DFT results

## Al1 Ga1 Ge2 Tc2 (P4mm, tetragonal)
r²SCAN results
bulk modulus B: 187 GPa

## Cu2 Mo1 O4 (Ibam, orthorhombic)
r2SCAN+U results
calculated band gap E_g: 0.9 eV

## Ba1 Ga2 La2 O8 Pb1 (P2_1, monoclinic)
HSE06 results
calculated band gap E_g: 5.0 eV

## FeSi2 (Cmce)
phonons at Γ and the response to a field (r2SCAN) results
low-frequency dielectric constant used as input to AMSET: 39.2
effective polar phonon frequency in energy units: 57 meV

## Al1 As1 O4 (I4_1md, tetragonal), compare: structure
RPBE results
GGA-RPBE atomic volume: 9.59 Å^3/atom
energy of formation E_f at the RPBE level: -1.687 eV/atom
measured: Al1 As1 O4 (P3121): volume = 13.68 Å³/atom (diffraction), formation enthalpy = -1431.1 kJ/mol, or -2.4721 eV/atom (298.15 K)

## B1 H1 O1 (Pmmn, orthorhombic), (0 2 1)-oriented surface
r2SCAN+rVV10 results
remark: perhaps lowered by a distortion
surface energy: 0.1 J m-2

## Cs1 Cu1 O4 W1 (F-43m, cubic)
r2SCAN+U results
formation energy: -1.8 eV/atom

## hR24-WB3 (R-3m, rhombohedral), (01-12)-oriented surface
r²SCAN results
surface energy: 3.0 J m-2

## Hf1 O1 Ti1 (Cmmm, orthorhombic)
r2SCAN, with independent particles results
film extinction coefficient at 365 nm: 2.26
thin-film refractive index (n) at λ = 365 nm: 2.34

## Co1 Sc1 Sn1 (P-62m, hexagonal)
r²SCAN results
bulk modulus B: 108 GPa

## Ca1 Mg1 N1 (R-3m, rhombohedral)
r²SCAN results
formation energy: -0.7 eV/atom

## Li2 Nb1 O6 Ta1 (R3, rhombohedral)
G0W0@r2SCAN, with spin-orbit coupling where it matters, averaged at 300 K, over all directions results
average electron effective mass (G0W0): 1.70 mₑ

## Ga1 In3 O8 Zn2 (R-3m, rhombohedral), temperature: 300, bands: hse06, carriers: electrons, doping: 19
strained cells' stresses (r2SCAN) results
P-wave modulus M as provided to AMSET: 254 GPa

## Ge1 S2 (Ibam, orthorhombic)
HSE06+D3 results
mean atomic volume: 25 Å^3/atom
measured: Ge1 S2 (I-42d): volume = 22.88 Å³/atom (diffraction)

## Ca2 Cr1 O12 Re2 (Pbcn, orthorhombic)
r²SCAN results
shear elastic modulus: 9 GPa
Young's modulus (Y): 21 GPa

## Sb2 Zn1 (P2_1/c, monoclinic)
HSE06 results
formation energy: -0.1 eV/atom